HSE06 predicts that P substituting for O (4-fold site) in orthorhombic LaScO3 in Pnma (1 in 24) has a computed largest eigenvalue gap in the neighborhood of the Fermi level of 2.673 eV, a computed HOMO-LUMO gap of 1.576 eV, a net μ<sub>spin</sub> per cell of 1 μB and a largest local spin magnetic moment μ<sub>spin</sub> of 0.460 μB. In experiments on undoped LaScO3 (Pnma), the band gap is 6.0 eV (onset of optical conductivity). r2SCAN predicts that S substituting for Bi in La2AsBi in R-3m (1 in 7) has an energy of substitution of -2.32 eV. PBEsol gives a neutral Au vacancy (site 3 of 3) in tetragonal Au<sub>5</sub>Ag in P4/mmm (calculated in a cell of 24 atoms) a DOS near E<sub>F</sub> (about ±0.4 eV) of 0.304 states/eV per atom. SCAN+rVV10 predicts that WO3 in R-3c has a median optical transition energy E<sub>med</sub> of 4.163 eV. MACE-MPA-0 (machine-learned potential) gives a neutral P-on-Ga antisite defect (site 5 of 6) in triclinic Ga<sub>2</sub>PSb in P1 (24-atom supercell, referenced to the pure elements) a ΔE<sub>f</sub> of 1.58 eV. MACE-MPA-0 (machine-learned potential) gives RuRh4Ni in Pm an average volume per atom of 13.6 A^3/atom. rev-vdW-DF2 gives cubic Cu<sub>3</sub>AsS<sub>4</sub> in P-43m a DOS near E<sub>F</sub> (about ±0.4 eV) of 0.468 states/eV per atom. r2SCAN+rVV10 gives PtSnWS6 in C2 a lattice constant a of 6.271 angstrom, a unit-cell parameter b of 10.86 angstrom, a cell length c of 5.622 angstrom, a D<sub>calc</sub> of 5.984 g/cc, an average nearest-neighbour interatomic distance of 2.429 angstrom and an average distance from W to its 6 nearest neighbors of 2.405 angstrom.